Li₂ZnTaO₄ (space group P6̄m2) / PBE / density of states within about 0.2 eV of the Fermi level 0.082 states/eV per atom
monoclinic indium digermanate, at 15 GPa / HSE06@PBE / theoretical band gap 4.21 eV [expt.: In2Ge2O7 (C2/m) at ambient pressure: band gap = 4.43 eV]
KFeSe₂ (space group C2/c) / HSE06 / theoretical band gap 1.94 eV
MoRu₂Al (space group Fm3̄m), at 9 GPa / revPBE / volume 13.9 Å³ per atom
ZrTi₂N₃ (space group Immm) / r2SCAN+rVV10 / density of states within about 0.2 eV of the Fermi level 0.410 states/eV per atom
boron nitride (space group Fmm2), uniaxially strained by +1.2% along [100] / rev-vdW-DF2 / mean electron effective mass 0.48 electron masses
1T-SnSe2 (space group P-3m1) / HSE06 / theoretical band gap 0.98 eV [expt.: band gap = 1.0 eV (CdI2 type (C6), indirect)]
NiCu₂ (space group Fm3̄m) / PBEsol / formation energy 0.50 eV per atom
aluminium monoselenide, atomically thin sheet, uniaxially strained by +0.75% along a shortest lattice vector / GLLB-SC / mean electron effective mass 0.36 electron masses
C15 ZrV₂ (space group Fd3̄m) / PBE / bulk modulus 140 GPa [expt.: bulk modulus = 135.1 GPa (resonant ultrasound spectroscopy)]
Au3Ag3Sn2 (space group Pmm2), -1.6% uniaxial strain along [010] / LDA / theoretical band gap 0.00 eV
TiSSe, sheet, on the lattice of SnSSe / WC / electron affinity 5.65 eV
In3Ga2AlN6 (space group Cm), at 12 GPa / PBE / volume 12.7 Å³ per atom
GaAlN₂ (space group P3m1), -1% (0001) biaxial strain / PBE / volume 11.0 Å³ per atom
cubic CaVO3 (space group Pm-3m), at 9 GPa / LDA / volume 10.0 Å³ per atom
CoNi₃Si₈ (space group C2/m), uniaxially strained by -0.5% along [010] / PBEsol / density of states within about 0.4 eV of the Fermi level 0.200 states/eV per atom / energy relative to the unstrained cell 0.222 meV/atom / uniaxial stress, positive in tension -1.028 GPa
Pb₁₀S₉Se (space group C2/m), uniaxially strained by +1.5% along [001] / r2SCAN / volume 27.1 Å³ per atom
In₂O₂Te (space group I4/mmm), in the unit cell of Bi₂O₂Te / revTPSS / density of states within about 0.2 eV of the Fermi level 0.399 states/eV per atom
PbCdSe₂ (space group R3̄m) / LDA / volume 24.3 Å³ per atom
lithium persulfide (space group P6̄2m) / AM05 / formation energy -0.93 eV per atom
Al3Se2S, sheet / PBE / electron affinity 3.91 eV
Ga₃PAs₂ (space group P3m1) / GFN1-xTB (tight binding) / elastic constant C44 28.28 GPa / Poisson's ratio (Hill average) 0.281 / Vickers hardness (empirical estimate) 4.699 GPa / longitudinal speed of sound in a polycrystal 4.715 km/s / transverse speed of sound in a polycrystal 2.601 km/s / elastic Debye temperature 301.4 K
SnSi₇ (space group Pm), -0.75% (100) biaxial strain / GFN1-xTB (tight binding) / energy relative to the unstrained cell 1.391 meV/atom / mean in-plane stress, positive in tension -1.294 GPa
dicopper oxide (space group Pn3̄m), +1.5% (001) biaxial strain / PBE0 / theoretical band gap 2.78 eV [expt.: unstrained Cu2O (Pn-3m): band gap = 2.1 eV (298 K)]
Sr₃Mo₂O₉ (space group R3̄c) / LDA / lattice constant a 9.570 Å / lattice constant c 13.19 Å / density 5.701 g/cm³ / mean distance to the nearest neighbour 2.029 Å / shortest distance from Mo to its first shell of neighbours 1.791 Å / longest distance from Mo to its first shell of neighbours 1.791 Å
InAl3P2As2 (space group Pmm2) / PBEsol / volume 22.8 Å³ per atom
Mo₂SSe₃ (space group P3m1) / RPBE / theoretical band gap 0.71 eV
monocalcium silicate (space group R3̄c) / PBE / static dielectric constant 21.3 [expt.: CaSiO3 (wollastonite, P-1): static permittivity = 6.17 (293 K)]
TiHfO₄ (space group Cmmm) / B3PW91 / theoretical band gap 3.87 eV [expt.: TiHfO4 (orthorhombic, Pbcn): optical gap = 3.42 eV (film, as deposited, indirect allowed transition, XPS Hf:Ti 0.48:0.52, optical absorption)]
WMoSe₄, atomically thin sheet, both in-plane lattice constants changed by +2% / MACE-MPA-0 (machine-learned potential) (remark: without LO-TO splitting) / highest zone-center phonon frequency 310 cm⁻¹
CoFe (space group R3̄m) / PBEsol / density 8.806 g/cm³ / mean distance to the nearest neighbour 2.477 Å / lattice constant a 2.488 Å / lattice constant c 12.11 Å / shortest distance from Co to another atom 2.477 Å [expt.: CoFe (wairauite, Pm-3m): density = 8.2 g/cm³]
Sr₂HfPbO₆ (space group Fm3̄m) / PBEsol / mean electron effective mass 0.32 electron masses